## InAgTeS (I212121)
PET-OMat-S+D3(BJ) (machine-learned potential) results
formation enthalpy: -0.32 eV/atom

## HfPbN2 (P4/nmm)
DFT (r2SCAN) results
formation enthalpy: -0.94 eV/atom

## Hg3Pt3Sc2Zr (Amm2)
hybrid DFT (HSE06) results
DOS within ~0.2 eV of E_F: 0.563 states/eV per atom

## BaCuSeF (P4/nmm)
PBE0 results
computed minimum direct band gap: 3.240 eV
experimental value: optical gap 3.0 eV (at about 300 K)

## CdTl2MgF6 (P4/mmm)
DFT (PBEsol) results
remark: doubtful
hole eff. mass (directional harmonic avg.): 0.860 m_0

## Mo2Ni (I4/mcm)
DFT (r2SCAN) results
DOS within ~0.2 eV of E_F: 0.992 states/eV per atom

## Al4Ni2CoIr (I4mm)
DFT (r2SCAN) results
elastic stiffness c33: 216.3 GPa
elastic stiffness c44: 138.2 GPa
Poisson's ratio (Hill): 0.337
v_L (polycrystal): 5.994 km s⁻¹
speed of sound (shear waves, polycrystal): 2.974 km s⁻¹
Debye temperature from elastic constants: 432.2 K

## Fe7Zr4Ge6 (Im-3m)
TM results
remark: doubtful: it includes the strain energy of another functional's geometry
formation enthalpy: -0.57 eV/atom

## W2PbSnZn2O12 (P-3)
DFT (r2SCAN) results
atomic volume: 11.5 A^3/atom

## AgMg2CaSi (I4mm)
DFT (PBEsol) results
computed VBM–CBM gap: 0.00 eV

## V2ZnCaO7 (C2)
DFT (r2SCAN) results
hole eff. mass (directional harmonic avg.): 2.397 m_0
G_H: 26.93 GPa
isotropic Young's modulus in the Voigt–Reuss–Hill (VRH) scheme: 73.58 GPa
Poisson's ratio (Hill): 0.366
v_L (polycrystal): 5.895 km s⁻¹

## Ti4MgCaO10 (Amm2), +1% uniaxial strain along [001], other dimensions held
DD-r2SCANH results
computed minimum direct band gap: 6.175 eV

## Sr3Ag2Zn2P4 (P-3m1)
DFT (PBEsol) results
atomic volume: 21.6 A^3/atom

## SiBi4Te7 (P-3m1)
EV93 results
conduction-band effective mass: 0.17 m_0

## Sn2InCo9 (P-3m1)
MACE-MPA-0 (machine-learned potential) results
formation enthalpy: 0.15 eV/atom

## cubic TiBaO3
DFT (r2SCAN) results
cell length a: 3.998 Å
volumetric mass density: 6.061 g/cm³
mean NN distance: 2.164 Å
minimum first-shell distance around O: 1.999 Å
longest O–neighbour distance in the first coordination sphere: 1.999 Å
experimental value: a = 4.012 Å (perovskite), density 6.02 g/cm³ (cubic)

## V2Ti5 (R-3m)
SCAN results
DOS within ~0.2 eV of E_F: 1.308 states/eV per atom

## Li3AgI4 (Pmm2)
MACE-MPA-0 (machine-learned potential) results
atomic volume: 34.6 A^3/atom

## dimorphite (As4S3)
r2SCAN+D3(BJ) results
hole eff. mass (directional harmonic avg.): 2.342 m_0

## Pb2NiSr (Cmcm)
DFT (r2SCAN) results
DOS within ~0.2 eV of E_F: 0.578 states/eV per atom

## ThTeF2 (Pmmn)
SevenNet-l3i5 (machine-learned potential) results
remark: doubtful: it relaxed to a cell whose proportions differ from the given one's by over 8%
formation enthalpy: -3.01 eV/atom

## PdSe (Fm-3m)
LDA (VWN) results
remark: doubtful: it includes the strain energy of another functional's geometry
energy relative to the R-3m phase: 11.99 meV atom⁻¹

## Cd2SeTe (R3m)
PET-OMat-S (machine-learned potential) results
atomic volume: 33.0 A^3/atom

## C10H22MnN4O16P4 (P-1), at 7.5 GPa
rVV10 results
lowest zone-centre optic mode frequency (negative when imaginary): 59.56 cm^-1

## SnGe6Se3Te4 (R3m)
r2SCAN+rVV10 results
remark: doubtful: the gap is so narrow that the bands may be inverted
hole eff. mass (directional harmonic avg.): 1.167 m_0

## Bi3InAg2 (Amm2), +0.5% biaxial strain in the (001) plane
DFT (PBEsol) results
atomic volume: 25.6 A^3/atom

## PuRb2O2Cl4 (C2/m), +2.4% biaxial strain in the (001) plane
DFT (r2SCAN) results
highest spin magnetic moment among all atomic sites: 1.621 μB
energy relative to the unstrained structure: 2.298 meV atom⁻¹
mean in-plane normal stress in the tension-positive convention: 0.534 GPa

## AgIn2PSe2 (I-4m2)
r2SCAN+rVV10 results
remark: doubtful: the gap is so narrow that the bands may be inverted
conduction-band effective mass: 0.05 m_0

## LiTaO3 (Pnma)
MACE-MPA-0+D3(BJ) (machine-learned potential) results
atomic volume: 10.0 A^3/atom
experimental value: LiTaO3 (R3c): volume 10.56 Å³/atom (diffraction)

## CoZr4Se8 (C2/m)
DFT (r2SCAN) results
atomic volume: 23.2 A^3/atom

## Cu6RuNi (P4/mmm)
PET-OMat-S (machine-learned potential) results
formation enthalpy: 0.16 eV/atom

## ZnCaGe (P63/mmc)
DFT (r2SCAN) results
DOS within ~0.2 eV of E_F: 0.189 states/eV per atom